Calculated properties

Compound  Symmetry  Case  Method  Remark  Result  experimental value
cobalt(II) fluoride  -  nanosheet  HSE06  -  net magnetic moment 1.00 μB per atom  -
HfO5W  Pmn2_1, No. 31  +1% biaxial strain in the (010) plane, other dimensions held  LDA  -  calculated band gap 0.63 eV  -
HgSb2SnTe5  P3m1, No. 156  -  LDA  -  volume 30.0 Å³ per atom  -
MoW2Se6  -  sheet  HSE06@PBE  -  calculated band gap 2.09 eV  -
ZrPtSi  F-43m  -1% biaxial strain in the (001) plane  LDA  -  lowest optical phonon at the zone centre (negative if imaginary) 220.7 cm⁻¹  -
Mo6S8Sb  R-3, No. 148  +4.5% biaxial strain in the (0001) plane  PBEsol  -  density of states within about 0.4 eV of the Fermi level 0.490 states/eV per atom; energy relative to the unstrained cell 29.26 meV/atom; mean in-plane stress, positive in tension 5.253 GPa  -
Mn2O5Sr2  P4/mmm, No. 123  started as Cmmm  PBEsol  not the ground state  volume 12.2 Å³ per atom  Mn2O5Sr2 (Pbam): volume 12.58 Å³/atom (diffraction)
gamma-lithium arsenate  -  -  PBE  -  mean electron effective mass 0.62 electron masses  -
Al2O6SrZr  Imm2, No. 44  -0.8% biaxial strain in the (001) plane  RPBE  -  mean electron effective mass 1.24 electron masses  -
Sc2TeSe  P3m1  -1.6% biaxial strain in the (0001) plane  PBE+D3(BJ)  -  lattice constant a 3.783 Å; lattice constant c 22.66 Å; density 5.259 g/cm³; mean distance to the nearest neighbour 2.759 Å; shortest distance from Se to its first shell of neighbours 2.597 Å; longest distance from Se to its first shell of neighbours 2.794 Å  -
tellurium-I  -  -1.5% uniaxial strain along [1-100]  PBE+D3(BJ)  -  volume 31.8 Å³ per atom  unstrained Te (P3121): volume 33.99 Å³/atom (diffraction)
O13Pb4Sn2Ta2  Imm2, No. 44  -  SevenNet-l3i5 (machine-learned potential)  -  formation energy -1.92 eV per atom  -
Bi2SiZn  P3m1, No. 156  -  PBE  -  volume 32.0 Å³ per atom  -
CoCuSi4  R-3m, No. 166  at 2 GPa  PBEsol  -  change in volume -1.272 %  -
AsIn6P5  P3m1, No. 156  -  PET-MAD-S 1.6 (machine-learned potential)  -  bulk modulus 63 GPa  -
zinc germanium nitride  P-6m2, No. 187  -  PBE+D3(BJ)  -  formation energy 0.66 eV per atom  -
Cd4Sb2Se  P-6m2  -  r2SCAN  -  volume 34.0 Å³ per atom  -
Ga5InP6  Cm, No. 8  +1.2% shear strain between [100] and [001]  PBE  -  calculated smallest direct gap 1.048 eV  -
Al3CuPd3Pt  P4mm, No. 99  -2.4% biaxial strain in the (100) plane  r2SCAN  -  volume 13.9 Å³ per atom  -
Ge3PdPt3Si  Pm, No. 6  -  r2SCAN  -  density of states within about 0.2 eV of the Fermi level 0.251 states/eV per atom  -
Cd3HgS3Se  P3m1, No. 156  -  PBEsol  -  elastic Debye temperature 190.8 K  -
CoCuFe2  Pmmm, No. 47  -  PBEsol  -  formation energy 0.10 eV per atom  -
fluorite-type strontium fluoride  -  +0.8% biaxial strain in the (110) plane  GW (G0W0 from PBE)  -  calculated band gap 10.12 eV  -
BaSrHfTiO6  Pmm2  -  PBE  -  calculated band gap 2.49 eV  -
rock salt indium nitride  -  -  PBE+D3(BJ)  -  density of states within about 0.2 eV of the Fermi level 0.010 states/eV per atom; shear modulus (Hill average) 103.2 GPa; Young's modulus (Hill average) 257.7 GPa; energy relative to the wurtzite structure 153.8 meV/atom; Poisson's ratio (Hill average) 0.248; longitudinal speed of sound in a polycrystal 6.059 km/s  -
Ba2CaOsO6  Fm-3m  at 3 GPa  TPSS  -  density of states within about 0.2 eV of the Fermi level 0.456 states/eV per atom; spin polarisation near the Fermi level 88.35 %; largest spin moment on one atom 1.307 μB  -
HZO  P-4m2, No. 115  -2.25% biaxial strain in the (001) plane, other dimensions held  GW (G0W0 from PBE)  -  calculated band gap 6.01 eV  -
Bi2Se2Te  -  nanosheet, +1.5% biaxial strain in its plane  HSE06@PBE  -  electron affinity 4.86 eV  -
InPd2Sr2  C2/c, No. 15  -0.8% uniaxial strain along [001]  r2SCAN  -  volume 25.6 Å³ per atom  unstrained InPd2Sr2 (C2/c): volume 25.54 Å³/atom (diffraction)
CrInO3  R3c, No. 161  -  MACE-MPA-0 (machine-learned potential)  -  volume 11.5 Å³ per atom  -
GePd4Si  Pmmn, No. 59  -  r2SCAN  doubtful: it includes the strain energy of another functional's geometry  formation energy -0.43 eV per atom  -
Ge3Sn  C2/m, No. 12  -  PBEsol  -  shortest distance from Ge to its first shell of neighbours 2.439 Å; longest distance from Ge to its first shell of neighbours 2.623 Å  -